[revTPSS] ZrTi₃C₂S₂ in P3m1: density of states within about 0.4 eV of the Fermi level = 0.291 states/eV per atom
[r²SCAN+SOC] BaPd₂Ag₄ in I4/mmm: density of states within about 0.4 eV of the Fermi level = 0.317 states/eV per atom
[r2SCAN] stannite-type Cu₂HgSnTe₄, scandium-on-tin substitution, 1 in 4: calculated gap between filled and empty levels = 0.000 eV
[evGW0@r²SCAN] Zn₂TiO₄ in P4₃22, iron-on-zinc substitution (4-fold site), 1 in 8: calculated gap between filled and empty levels = 1.620 eV
[r²SCAN+rVV10] FeMnCo₂Ni₈ in P3̄1m: net moment = 1.30 μB per atom
[HISS] Nb₂Ru in I4/mmm, neutral interstitial nitrogen, 27-atom cell: density of states within about 0.4 eV of the Fermi level = 0.567 states/eV per atom
[r²SCAN+SOC] BaZnSn₂ in Cmcm, (001) face, 9.5 Å film: work function = 3.53 eV
[r2SCAN] alpha-Sn in Fd3̄m: density of states within about 0.4 eV of the Fermi level = 0.059 states/eV per atom
[PBEsol] HgS in P4₂/mnm, (101) face, 14.4 Å film: electron affinity = 3.95 eV
[r²SCAN+rVV10+SOC] TiWRu₃Co₃ in P4̄m2, hafnium-on-titanium substitution, 1 in 4: substitution energy = 0.14 eV
[PBEsol] Sn₃Ge₂ in Cm, neutral tin vacancy (site 1 of 6), 30-atom cell: density of states within about 0.4 eV of the Fermi level = 0.290 states/eV per atom
[PBEsol] LaPt3Al2 in P6/mmm, neutral La vacancy, 36-atom cell, from the pure elements: defect formation energy = 2.94 eV
[HSE06] Li2PbGeCl6 in R3, Ga substituting for Ge, 1 in 4 (remark: doubtful): calculated widest gap near the Fermi level = 1.651 eV
[MACE-MPA-0 (machine-learned potential)] Co₂Hf₃Si₄ in C2/m, (110) face, 10.7 Å film: surface energy = 2.09 J/m²
[PBEsol] InSnBr₃ in R3c, (112̄0) face, 11.9 Å film: mean distance to the nearest neighbour = 2.828 Å, distance between the film's outermost nuclei = 10.18 Å, shortest distance between two atoms = 2.647 Å
[r2SCAN] MoCoRhCu in I4̄m2: bulk modulus = 259 GPa
[r2SCAN] Cd₃Zn₄O₇ in R3m, neutral cadmium vacancy (site 2 of 3), 42-atom cell, from the pure elements: defect formation energy = 5.39 eV
[HSE06] chalcopyrite CuAlS₂, vanadium-on-aluminum substitution, 1 in 8: calculated widest gap near the Fermi level = 2.285 eV, calculated gap between filled and empty levels = 2.285 eV, net spin moment of the cell = 2 μB, largest spin moment on one atom = 1.820 μB [observed: undoped CuAlS2 (I-42d): band gap 3.5 eV (optical absorption and thermoreflectance)]
[HISS] Ta₂Mn₃Si in P6₃/mmc, (101̄0) face, 4.2 Å film: calculated band gap = 0.00 eV
[WC] MgNb₄O₁₀ in P1: calculated widest gap near the Fermi level = 2.126 eV, calculated gap between filled and empty levels = 0.312 eV
[HSE06] tI32-BaGe₃: density of states within about 0.4 eV of the Fermi level = 0.321 states/eV per atom
[HISS] SnZnSSe, bromine-on-selenium substitution in a sheet, 25% Br (remark: doubtful): electron affinity = 4.90 eV
[CHGNet 0.3.0 (machine-learned potential)] Tl₂CrF₆ in P3̄m1 (remark: without LO-TO splitting): top optical phonon = 470 cm⁻¹
[LDA] MgLa2Y in P4mm, neutral La vacancy (next to 8 La and 4 Mg), 32-atom cell, from the pure elements (remark: doubtful: it includes the strain energy of another functional's geometry): defect formation energy = 1.83 eV
[WC] CsAgCl₂ in P4/nmm (remark: doubtful: it includes the strain energy of another functional's geometry): energy of formation = -1.24 eV per atom
[HSE06] SrCa₄O₅ in C2/m, (010) face, 5.1 Å film: surface energy = 1.65 J/m²
[MS-B86bl] Nb₅Fe in Cmmm, (100) face, 4.5 Å film (remark: doubtful: it includes the strain energy of another functional's geometry): surface energy = 2.24 J/m²
[r2SCAN] Zn₂GaPN₄ in I4̄, (100) face, 8.9 Å film: surface energy = 2.94 J/m²
[PBEsol] MgZn4O5 in Immm, (010) surface, 8.5 Å film: electron affinity = 3.85 eV [observed: Zn0.8Mg0.2O (P63mc): electron affinity 3.7 eV (film, UPS and UV-vis Tauc gap)]
[optPBE-vdW] ZrTiSSe3 in P1: density of states within about 0.4 eV of the Fermi level = 0.241 states/eV per atom
[LDA+SOC] ZrTiMn4 in P-3m1, (10-10) surface, 4.1 Å film: density of states within about 0.2 eV of the Fermi level = 1.763 states/eV per atom, largest spin moment on one atom = 3.004 μB, largest orbital moment on one atom, in size = 0.019 μB
[PBEsol] Zr₂MoFe₃ in R3̄m, niobium-on-zirconium substitution, 1 in 12 (remark: doubtful: it relaxed to a cell whose proportions differ from the given one's by over 8%): substitution energy = 0.51 eV